Computed values

Compound & Symmetry & System & Functional & Result & expt. \\
\hline
Rb5Cl4I & C2/m & (100) surface, 20.5 Å film & HSE12s & calculated energy gap 4.0 eV & - \\
SrBiO$_3$ & - & thin film exposing the (11$\bar{2}$0) face, about 12 Å thick (on the ordered crystal's own axes), with Se for the outermost O & r²SCAN & ionization potential (IP) 6.4 eV & - \\
NbSn$_3$S$_8$ & P2/m & freestanding sheet, 1 layer & rVV10 & vacuum work function 5.9 eV & - \\
β-lithium orthotantalate & C2/c & - & DD-r²SCANH & calculated largest gap near E$_F$ 7.660 eV; calculated HOMO-LUMO gap 7.660 eV & smallest direct gap 4.85 eV (diffuse reflectance) \\